With PBEsol, we obtain for type-I clathrate Ba4Cu3Ge20 a longitudinal speed of sound of 4.11 km/s, a transverse speed of sound of 2.15 km/s and a Debye temperature of 254 K. Measurements on it find a Debye temperature of 306 K (clathrate, calorimetric, heat capacity).
With vdW-DF2, we obtain for hexagonal Au1 Ge1 Y1 (No. 186) a longitudinal speed of sound of 3.53 km/s, a transverse speed of sound of 1.81 km/s and a Debye temperature of 210 K. When Au1 Ge1 Y1 (P63mc) is measured, the Debye temperature is 289 K (calorimetric, T^3 term of the low-temperature specific heat).
Calculations on Nb2CAs MAX phase (P63/mmc) with r2SCAN+D3 yield a longitudinal speed of sound of 7.10 km/s, a transverse speed of sound of 4.11 km/s and a Debye temperature of 557 K. Experimentally, Nb2CAs (P63/mmc) has a Debye temperature of 520 K (211 MAX phase, calorimetric).
Calculations on monoclinic copper germanium sulphide with rev-vdW-DF2 yield a longitudinal speed of sound of 5.20 km/s, a transverse speed of sound of 2.72 km/s and a Debye temperature of 338 K. When it is measured, the longitudinal speed of sound is 5.66 km/s (298 K, ultrasonic) and the Debye temperature is 254 K (300 K).
With rVV10, we obtain for Li2MoO4 (R-3) a longitudinal speed of sound of 4.83 km/s, a transverse speed of sound of 2.36 km/s and a Debye temperature of 327 K.
Calculations on zinc-blende cadmium monosulfide with PBE yield a longitudinal speed of sound of 4.08 km/s, a transverse speed of sound of 1.95 km/s and a Debye temperature of 217 K. As measured, CdS (P63mc) has a longitudinal speed of sound of 4.47 km/s and a Debye temperature of 215 K (from elastic constants, low-temperature limit, T = 0). As measured, CdS (hexagonal, class 6mm, P63mc) has a transverse speed of sound of 1800 m/s (piezoelectrically stiffened shear mode v4D).
Calculations on chalcopyrite CdGeAs2 (I-42d) with vdW-DF3-opt2 yield a longitudinal speed of sound of 4.12 km/s, a transverse speed of sound of 2.24 km/s and a Debye temperature of 250 K. Experiment gives it a longitudinal speed of sound of 3.78 km/s and a Debye temperature of 253 K (single crystal).
Calculations on rutile SnO2 (P42/mnm) with r2SCAN yield a longitudinal speed of sound of 6.99 km/s and a transverse speed of sound of 3.77 km/s. In the lab, it shows a longitudinal speed of sound of 6.91 km/s (polycrystal, ultrasonic) and a transverse speed of sound of 3.75 km/s (polycrystal, ultrasonic).
With BLYP, we obtain for beta-iron disilicide a longitudinal speed of sound of 7.90 km/s, a transverse speed of sound of 4.78 km/s and a Debye temperature of 668 K. When it is measured, the Debye temperature is 630 K (0 K, calorimetric, heat capacity).
With rev-vdW-DF2, we obtain for beta-brass (CuZn) (No. 221) a longitudinal speed of sound of 4.41 km/s, a transverse speed of sound of 1.94 km/s and a Debye temperature of 244 K. In experiments on it, the Debye temperature is 291 K (calorimetric, specific heat below 4.2 K).
Calculations on tetragonal As2 Na2 O1 Ti2 (No. 139) with LDA yield a longitudinal speed of sound of 5.41 km/s, a transverse speed of sound of 2.97 km/s and a Debye temperature of 378 K.
With revPBE+D3, we obtain for cubic indium monophosphide (No. 216) a longitudinal speed of sound of 4.73 km/s, a transverse speed of sound of 2.52 km/s and a Debye temperature of 283 K. Experimentally, InP (F-43m) has a longitudinal speed of sound of 5.13 km/s (zincblende, 300 K), a transverse speed of sound of 3.103 km/s (zincblende, 300 K, one of two shear modes) and a Debye temperature of 321 K (zincblende, 300 K).
With RPBE, we obtain for AlB2-type magnesium diboride (No. 191) a longitudinal speed of sound of 10.7 km/s, a transverse speed of sound of 6.65 km/s and a Debye temperature of 991 K. Experiment gives it a Debye temperature of 1050 K (fitted between 20 and 50 K, from the heat capacity's T³ term, on a powder).
Calculations on Nd2Zr2O7 (Fd-3m) with revPBE yield a longitudinal speed of sound of 6.59 km/s, a transverse speed of sound of 3.71 km/s and a Debye temperature of 505 K. In the lab, it shows a Debye temperature of 514 K (pyrochlore, powder, calorimetric, heat capacity).
Calculations on orthorhombic ZnSb (Pbca) with revPBE yield a longitudinal speed of sound of 3.62 km/s, a transverse speed of sound of 2.11 km/s and a Debye temperature of 235 K. In the lab, it shows a longitudinal speed of sound of 3.91 km/s (at room temperature, from ultrasonic elastic constants), a transverse speed of sound of 2.25 km/s (at room temperature, from ultrasonic elastic constants) and a Debye temperature of 248 K (orthorhombic ZnSb, single crystal, calorimetric, heat capacity).
With r2SCAN+D4, we obtain for hexagonal B2 Co3 Y1 (No. 191) a longitudinal speed of sound of 7.33 km/s, a transverse speed of sound of 4.37 km/s and a Debye temperature of 653 K. Experiment gives B2 Co3 Y1 (P6/mmm) a Debye temperature of 573 K (calorimetric, specific heat).
With rVV10, we obtain for A15 Ti3Ir a longitudinal speed of sound of 4.58 km/s, a transverse speed of sound of 1.28 km/s and a Debye temperature of 172 K. As measured, it has a Debye temperature of 238 K (A15).
Calculations on B1 yttrium monosulphide with r2SCAN+D4 yield a longitudinal speed of sound of 5.92 km/s, a transverse speed of sound of 3.21 km/s and a Debye temperature of 366 K. Experiment gives it a longitudinal speed of sound of 5794 m/s (NaCl type, polycrystal), a transverse speed of sound of 3.181 km/s (single crystal, isotropic average of ultrasonic single-crystal elastic constants) and a Debye temperature of 387 K (NaCl structure, from elastic constants, from measured elastic constants).
With optB86b-vdW, we obtain for fluorite-type cobalt disilicide (No. 225) a longitudinal speed of sound of 7.42 km/s, a transverse speed of sound of 3.71 km/s and a Debye temperature of 527 K. In the lab, it shows a Debye temperature of 520 K (calorimetric, low-temperature specific heat).
With r2SCAN+D4, we obtain for rutile nickelous fluoride (No. 136) a longitudinal speed of sound of 6.11 km/s, a transverse speed of sound of 2.87 km/s and a Debye temperature of 419 K. As measured, it has a longitudinal speed of sound of 6.147 km/s (rutile, 300 K, isotropic Hill average from single-crystal elastic constants, ultrasonic pulse), a transverse speed of sound of 3.088 km/s (rutile, 300 K, isotropic Hill average from single-crystal elastic constants, ultrasonic pulse) and a Debye temperature of 461.9 K (rutile, 300 K, from elastic constants, from Hill average sound velocities at room temperature, ultrasonic pulse).
With optB86b-vdW, we obtain for tetragonal thallium monoselenide (No. 140) a longitudinal speed of sound of 2.34 km/s, a transverse speed of sound of 1.29 km/s and a Debye temperature of 139 K. In the lab, it shows a Debye temperature of 180 K (tetragonal).
With r2SCAN+D3, we obtain for tetragonal Ba2 Cl2 Cu3 O4 (No. 139) a longitudinal speed of sound of 4.44 km/s, a transverse speed of sound of 2.36 km/s and a Debye temperature of 271 K.
With r2SCAN+D3, we obtain for face-centered cubic platinum a longitudinal speed of sound of 4.09 km/s, a transverse speed of sound of 1.61 km/s and a Debye temperature of 219 K. Measurements on it find a longitudinal speed of sound of 3.96 km/s (298 K), a transverse speed of sound of 1690 m/s (fcc) and a Debye temperature of 225 K.
With r2SCAN+rVV10, we obtain for orpiment (As2S3) (P21/c) a longitudinal speed of sound of 3.37 km/s, a transverse speed of sound of 2.01 km/s and a Debye temperature of 212 K. As measured, As2S3 (amorphous) has a longitudinal speed of sound of 2.6 km/s (298 K), a transverse speed of sound of 1.49 km/s (290 K) and a Debye temperature of 450 K (calorimetric, glass, from Cp-T curves up to Tg, ±50 K, heat capacity curves).
With PBE+D3, we obtain for LaPd2As2 (I4/mmm) a longitudinal speed of sound of 4.45 km/s, a transverse speed of sound of 2.23 km/s and a Debye temperature of 277 K. When it is measured, the Debye temperature is 261 K (calorimetric, low-temperature specific heat).
With r2SCAN+rVV10, we obtain for tetragonal gamma-lithium aluminium oxide a longitudinal speed of sound of 8.10 km/s, a transverse speed of sound of 4.49 km/s and a Debye temperature of 681 K. In the lab, LiAlO2 (phase not stated) shows a Debye temperature of 676 K (calorimetric, low-temperature heat capacity).
Calculations on V2AlC MAX phase (P63/mmc) with RPBE yield a longitudinal speed of sound of 8.36 km/s, a transverse speed of sound of 5.17 km/s and a Debye temperature of 736 K. In the lab, it shows a longitudinal speed of sound of 7.989 km/s (polycrystal, ultrasonic speeds of sound), a transverse speed of sound of 4.91 km/s (by ultrasonic pulse echo, on a polycrystal) and a Debye temperature of 681 K (211 MAX phase, calorimetric).
Calculations on hexagonal B2 Co3 Lu1 (No. 191) with BLYP yield a longitudinal speed of sound of 6.06 km/s, a transverse speed of sound of 3.45 km/s and a Debye temperature of 512 K. In experiments on it, the Debye temperature is 476 K (calorimetric, specific heat).
With r2SCAN, we obtain for AuBe5-type ZrNi5 (F-43m) a longitudinal speed of sound of 6.15 km/s, a transverse speed of sound of 3.37 km/s and a Debye temperature of 486 K. In experiments on it, the Debye temperature is 485 K (AuBe5 type).
With rev-vdW-DF2, we obtain for monoclinic lanthanum oxysulphate (La2O2(SO4)) (No. 15) a longitudinal speed of sound of 5.50 km/s, a transverse speed of sound of 2.77 km/s and a Debye temperature of 384 K. Measurements on it find a Debye temperature of 360 K (powder, calorimetric, common value for Y, La and Eu compounds, +/-50 K, heat-pulse calorimetry).
With PBE, we obtain for orthorhombic B6 La1 Ni12 (No. 36) a longitudinal speed of sound of 6.42 km/s, a transverse speed of sound of 3.50 km/s and a Debye temperature of 531 K.
Calculations on zinc-blende boron monophosphide (No. 216) with LDA yield a longitudinal speed of sound of 11.4 km/s, a transverse speed of sound of 7.42 km/s and a Debye temperature of 1076 K. As measured, it has a Debye temperature of 985 K.